Simulation summary

crystal & symmetry & case & method & remark & result & lab value \\
\hline
AlB2N3 & I-4m2 & (100) surface, 6.8 Å film & WC & - & electron affinity 4.02 eV & - \\
SiO₂ & C2, #5 & neutral copper interstitial defect, O-rich case, periodic cell with 36 atoms & MACE-MPA-0+D3(BJ) (machine-learned potential) & - & formation energy 2.29 eV & - \\
(010)-oriented VMnB₂ surface & Amm2, #38 & thickness t = 6.0 Å & DFT-PBEsol & - & net magnetic moment 0.19 μB per atom & - \\
(11-20)-oriented In₂PAs surface & R3m, #160 & thickness t = 6.4 Å & DFT-HSE06 & - & electron affinity 4.26 eV & - \\
BSb & - & aluminum incorporated on the boron sublattice in a sheet, substituted fraction x = 1/16 & DFT-PBE & - & electron affinity 4.03 eV & - \\
TiNbC2 & R-3m & (10-10) surface, 3.6 Å film & PET-MAD-S 1.6 (machine-learned potential) & - & surface energy 3.08 J/m² & - \\
GaAlAsP & I2₁2₁2₁, #24 & - & SevenNet-l3i5 (machine-learned potential) & - & bulk modulus 73 GPa & - \\
(0001)-oriented β-Si₃N₄ surface & P6₃/m, #176 & thickness t = 7.3 Å & PET-MAD-S 1.6 (machine-learned potential) & - & surface energy 2.99 J/m² & Si3N4 (phase not stated): mean surface energy = 1.8 J/m² (powder, clean, not oxidised) \\
ZnCdAl₄O₈ & F-43m, #216 & - & DFT (LDA) & - & formation energy -2.86 eV per atom & - \\
BiSb₃Se₂Te₄ & Pm, #6 & 2D form, 1-layer & PBE+D3(BJ) & - & mean distance to the nearest neighbour 2.932 Å; height between the outermost atoms 7.349 Å; lattice constant a 4.187 Å; lattice constant b 7.268 Å & - \\
orthorhombic MgSiO₃ perovskite & - & - & DFT (LDA) & - & lattice constant a 4.909 Å; lattice constant b 6.863 Å; lattice constant c 4.748 Å; density 4.169 g/cm³; mean distance to the nearest neighbour 1.826 Å; shortest distance between two atoms 1.778 Å & a = 4.929, b = 6.897, c = 4.775 Å (diffraction, on the paper's own axes), density = 4.108 g/cm³ (orthorhombic perovskite, single crystal, 298 K) \\
(010)-oriented Sn₂Ge₃Se₂Te₃ surface & Cm, #8 & thickness t = 8.3 Å & DFT-PBEsol & - & mean distance to the nearest neighbour 2.706 Å; distance between the film's outermost nuclei 6.735 Å; shortest distance between two atoms 2.508 Å & - \\
(11-20)-oriented ZrNbN₂ surface & P-6m2, #187 & thickness t = 9.1 Å & DFT-PBEsol & - & work function 3.85 eV & - \\
wolframite-type ScTaO₄ & P2/c, #13 & - & SevenNet-l3i5+D3(BJ) (machine-learned potential) & - & formation energy -3.24 eV per atom & - \\
2H-WTe₂ & - & 2D form, 1-layer & DFT (LDA) & - & calculated smallest direct gap 1.205 eV & - \\
(11-20)-oriented B₂NP surface & R3m, #160 & thickness t = 7.2 Å & DFT-r2SCAN & - & mean distance to the nearest neighbour 1.632 Å; distance between the film's outermost nuclei 6.608 Å; shortest distance between two atoms 1.476 Å & - \\
Ba2YCu3O8 & P4/mmm & neutral Cu vacancy (6-fold site), 28-atom cell, from the pure elements & DFT-PBE & - & formation energy 4.04 eV & - \\
WMoS3Te & P3m1 & Bi substituting for S (site 6 of 6), 5.56% Bi & PBE+D3(BJ) & doubtful & net spin moment of the cell 0.162 μB; largest spin moment on one atom 0.025 μB & - \\
(11-20)-oriented TaMoN₂ surface & P3m1, #156 & thickness t = 4.6 Å & DFT-PBE & - & density of states within about 0.2 eV of the Fermi level 0.395 states/eV per atom & - \\
(110)-oriented zinc-blende SnGe surface & - & H-capped slab of thickness 11.0 Å & DFT-PBEsol & - & electron affinity 4.13 eV & - \\
Ta₃Ge₅Si & C2, #5 & - & DFT-r2SCAN & - & density of states within about 0.4 eV of the Fermi level 0.297 states/eV per atom & - \\
Mo2SeTe3 & Pm & Bi substituting for Te (site 3 of 6), 16.7% Bi & rev-vdW-DF2 & - & density of states within about 0.4 eV of the Fermi level 0.457 states/eV per atom & - \\
Hf₄CN₂ & I-4m2, #119 & arsenic incorporated on the nitrogen sublattice (site 1 of 2), substituted fraction x = 1/10 & DFT-PBE & doubtful: it includes the strain energy of another functional's geometry & substitution energy 4.11 eV & - \\
(110)-oriented NbAs surface & I4₁md, #109 & thickness t = 4.9 Å & DFT-PBEsol & - & work function 4.70 eV & - \\